Formula  Space group  System  Method  Remark  Result  experimental value
Bi2BaNa4  R-3m  -  PBEsol  -  ΔHf -0.55 eV atom⁻¹  -
SnTlCsF6  P312  -  rSCAN  -  theoretical VBM–CBM gap 5.20 eV  -
GaInCuAuSe4  I-4  -  HSE06  -  electron band mass 0.06 m_e  -
Ga6InP7  R3m  at 2 GPa  GFN1-xTB (tight binding)  -  average volume per atom 22.2 Å3/atom  -
Zn3MgCsAs3  Pmm2  -  PBEsol  -  average volume per atom 23.3 Å3/atom  -
β-cristobalite SiO2  I-42d  -  PBEsol  -  theoretical smallest direct gap 5.834 eV  SiO2 (P42/mnm): optical gap 8.75 eV (single crystal, 290 K, optical absorption threshold)
ZnHgCdSe3  P3m1  -  r2SCAN  without LO-TO splitting  ω_max(Γ) 216 cm⁻¹  -
Al2In3P4N  R3m  -  PET-MAD-S 1.6 (machine-learned potential)  -  average volume per atom 21.4 Å3/atom  -
HfTeH2  R3m  -  HSE06  -  average volume per atom 13.7 Å3/atom  -
Ta2BiInO8  P-1  +1.6% biaxial strain in the (001) plane, other dimensions held  MACE-MPA-0 (machine-learned potential)  -  strain-induced change in total energy 5.357 meV per atom; mean biaxial stress (tension positive) 3.836 GPa  -
NaCsTa2S4  P-3m1  -  HSE06  -  mean density of states in a window of roughly ±0.2 eV centred on EF 0.055 states/eV per atom  -
PbZnF6  R-3  -  vdW-DF-cx  doubtful: it includes the strain energy of another functional's geometry  ΔHf -2.09 eV atom⁻¹  -